Simulation summary

Calculations on LiVO2(OH)2 in C2/c, monoclinic with r²SCAN+rVV10 yield a bulk modulus of 54 GPa. With r²SCAN+rVV10, we obtain for Ac5AsP4 in P63/mmc a bulk modulus of 69 GPa. With r²SCAN+rVV10, we obtain for the gallium selenide GaSe2 in P-1, triclinic a bulk modulus of 23 GPa. Calculations on KBaScWO6 in F-43m with DFT-r2SCAN yield a bulk modulus of 160 GPa. With DFT-r2SCAN, we obtain for Hf4ZnN2 in Cmcm a bulk modulus of 192 GPa. Calculations on Ca4La6IrPd39Al10 in Pmm2, orthorhombic with DFT-r2SCAN yield a bulk modulus of 125 GPa. With DFT-PBEsol, we obtain for the tantalum gallium silicide TaGa2Si in Cmmm, orthorhombic a bulk modulus of 143 GPa. Calculations on the thallium indium oxide Tl3InO6 in Ia-3, cubic with DFT-r2SCAN yield a bulk modulus of 137 GPa. With r²SCAN+rVV10, we obtain for K2Y4Sn2S11 in P4/ncc a bulk modulus of 39 GPa. With DFT-r2SCAN, we obtain for Cu2WTe4 in I-42m a bulk modulus of 19 GPa. With r²SCAN+U, we obtain for the rubidium strontium bismuth fluoride RbSrBiF6 in Cm, monoclinic a bulk modulus of 54 GPa. Calculations on the scandium tantalum carbide ScTaC2 in I41/amd, tetragonal with DFT-r2SCAN yield a bulk modulus of 250 GPa. Calculations on the potassium manganese selenide K6MnSe4 in P63mc, hexagonal with r²SCAN+rVV10 yield a bulk modulus of 22 GPa. When CdGa2Se4 (I-4) is measured, the bulk modulus is 41.5 GPa (experimental value quoted from Grzechnik et al.). With r²SCAN+rVV10, we obtain for CdGa2Se4 in R3 a bulk modulus of 33 GPa. With DFT-r2SCAN, we obtain for the Ni-Sn compound NiSn2 in Fm-3m, cubic a bulk modulus of 94 GPa. Calculations on Mn5SiB2 in I4/mcm, tetragonal with DFT-r2SCAN yield a bulk modulus of 164 GPa.